TiTa2Ge6, (001) film, about 14 Å thick ({0001} on the underlying hexagonal axes)
functional: DFT-PBEsol
density of electronic states g(E) within roughly 0.2 eV on either side of the Fermi level: 0.695 states/eV per atom

KNaPb4Rb2Sb4 (Cm)
functional: DFT-HSE06
remark: doubtful
CBM effective mass: 0.27 m_0

CoPd3 (R-3m)
functional: DFT-PBEsol
net spin moment: 0.72 μ_B/atom
experiment: CoPd3 (alloy, Fm-3m): saturation moment per atom = 0.85 μB (magnetic induction)

FeNi6 (R-3), (10-11) surface, thickness t = 12.3 Å
functional: r2SCAN+rVV10
WF: 4.45 eV

CoTa2 (I4/mcm), Cr_{Co} defect, 1 in every 8 substituted
functional: DFT-r2SCAN
energy of substitution: 1.70 eV

Ga2Mg2S2Se3 (P-3m1)
functional: HSE06+D3
mean atomic volume: 22.1 Å³/atom

MnO6Sr2Te (I4/m)
functional: DFT-HSE06
remark: not the ground state
largest local spin magnetic moment μ_spin: 4.374 μB

MgPd6Zn5 (Cmmm), (010) surface, 18.4 Å film
functional: DFT-HSE06
density of electronic states g(E) within roughly 0.2 eV on either side of the Fermi level: 0.244 states/eV per atom

Ca5O6Sr (C2/m)
functional: SOGGA
remark: doubtful: it includes the strain energy of another functional's geometry
enthalpy of formation: -2.93 eV atom⁻¹

Cs2HfBr2Cl3I (Fmm2)
functional: DFT-HSE06
enthalpy of formation: -1.96 eV atom⁻¹

CrCu2S4, v_{Cu}⁰ defect in a sheet, 28-atom host supercell
functional: N12-SX
largest local spin magnetic moment μ_spin: 0.092 μB

AgAu2Mg4Rh (R-3m), v_{Mg}⁰ defect (next to 1 Ag, 4 Au, 6 Mg and 3 Rh), 32-atom host supercell
functional: TPSS
density of electronic states g(E) within roughly 0.4 eV on either side of the Fermi level: 0.355 states/eV per atom